Simulation summary

## AlSc$_3$N$_4$ [Pm$\bar{3}$m], at p = 5 GPa
r²SCAN results
calculated band gap: 0.77 eV

## Zn$_4$Cd$_3$Se$_7$ [R3]
PBEsol results
bulk modulus: 59 GPa

## Rb$_2$AsPS$_4$ [P1]
MS2 results
remark: doubtful
mean electron mass: 1.24 m_e

## Ba$_5$Sb$_2$OTe [P4/mmm]
r²SCAN+rVV10 results
volume: 38.1 Å³/atom

## Zn$_4$S$_3$Te [R3m]
r²SCAN results
energy of formation: -0.83 eV/atom

## MgSr$_2$BaTe$_4$ [P2/m]
MACE-MPA-0 (machine-learned potential) results
energy of formation: -1.46 eV/atom

## Fe6ZnGe [P4/mmm], -1.6% biaxial strain in the (001) plane
PBEsol results
net moment: 1.71 μB/atom

## Hf4N4At3Br [Fmm2]
r²SCAN+SOC results
calculated smallest direct gap: 1.180 eV

## Hf6N2O [P-31m], at 5 GPa
HSE06 results
calculated band gap: 0.00 eV

## CoIrRuTa [Pmmm]
r²SCAN results
energy of formation: -0.36 eV/atom

## VAlO$_4$ [Cmcm]
PBEsol+DMFT results
largest lasting moment of a d shell in the paramagnet: 0.064 μB
largest instantaneous moment of a d shell: 1.472 μB

## Cd$_2$Li$_2$PSb [R3m]
SevenNet-0 (machine-learned potential) results
lowest optical phonon at the zone centre (negative if imaginary): 49.61 cm⁻¹

## GaHg$_2$CuTe$_3$S [Cm], +1.2% (001) biaxial strain
HSE06 results
volume: 29.1 Å³/atom

## Zn$_5$Au [P$\bar{6}$2m]
vdW-DF-C09 results
density of states within about 0.2 eV of the Fermi level: 0.157 states/eV per atom

## AlInPt$_6$ [P4/mmm]
SevenNet-0 (machine-learned potential) results
volume: 15.9 Å³/atom

## AuCuBa$_2$O$_4$ [C2/m]
PBEsol results
energy of formation: -1.56 eV/atom

## RhKF$_6$ [R$\bar{3}$]
HSE06 results
volume: 15.8 Å³/atom

## Pt$_2$RbSe$_3$ [R$\bar{3}$m]
r²SCAN+D3(BJ) results
energy of formation: -0.73 eV/atom

## CoSrS$_2$O$_8$ [C2/m]
r²SCAN results
remark: without LO-TO splitting
top optical phonon: 1220 cm-1

## SnHfTi$_2$ [Cmcm]
PBEsol results
phonon-limited resistivity at 300 K: 50.2 μΩ cm

## Na2ZnSnSTe3 [Cm]
AM05 results
remark: doubtful: the gap is so narrow that the bands may be crossed or inverted
calculated smallest direct gap: 0.241 eV

## α-SnS [Pnma], at 4.5 GPa
PBEsol results
bulk modulus: 66 GPa
experimental value: SnS (Pnma) at ambient pressure: bulk modulus 38.68 GPa (polycrystal, 97% dense, ultrasonic speeds)

## RhAgSe$_2$ [R$\bar{3}$m]
PBEsol results
lowest optical phonon at the zone centre (negative if imaginary): 51.55 cm⁻¹
reflectance at 589 nm: 54.91 %
refractive index at 589 nm: 3.362
extinction coefficient at 589 nm: 3.286
refractive index at 193 nm: 1.461
extinction coefficient at 193 nm: 1.633

## Sc2AlIn [Fm-3m], on the lattice of Sc2ZnIn
PBEsol results
lowest optical phonon at the zone centre (negative if imaginary): 179.1 cm⁻¹

## HgRb$_2$SiSe$_4$ [I$\bar{4}$2m], same cell size and shape as K$_2$HgSiSe$_4$
HSE06 results
calculated band gap: 2.91 eV

## V$_2$PbSrO$_8$ [P$\bar{3}$]
PBEsol+DMFT results
largest lasting moment of a d shell in the paramagnet: 0.000 μB
largest instantaneous moment of a d shell: 1.478 μB

## KIrS2 [P-3m1], on the lattice of KIrSe2
r²SCAN results
static permittivity: 11.1

## HgAg$_2$SiSeTe$_3$ [Cm]
MS-B86bl results
volume: 30.4 Å³/atom

## Cd3Zn2Se4Te [Cm]
MACE-MPA-0 (machine-learned potential) results
elastic Debye temperature: 193.5 K

## NiB [Pnma]
r²SCAN results
density: 7.283 g/cm³
mean distance to the nearest neighbour: 1.947 Å
lattice constant a: 5.451 Å
lattice constant b: 2.957 Å
lattice constant c: 3.932 Å
shortest distance from Ni to another atom: 2.116 Å
experimental value: NiB (orthorhombic, Cmcm): density 7.17 g/cm³ (theoretical density)

## KN$_3$ [R$\bar{3}$m]
PET-OMat-S (machine-learned potential) results
volume: 21.3 Å³/atom
experimental value: KN3 (I4/mcm): volume 16.62 Å³/atom (diffraction)

## YKSTe [R3m]
HISS results
lowest optical phonon at the zone centre (negative if imaginary): 96.11 cm⁻¹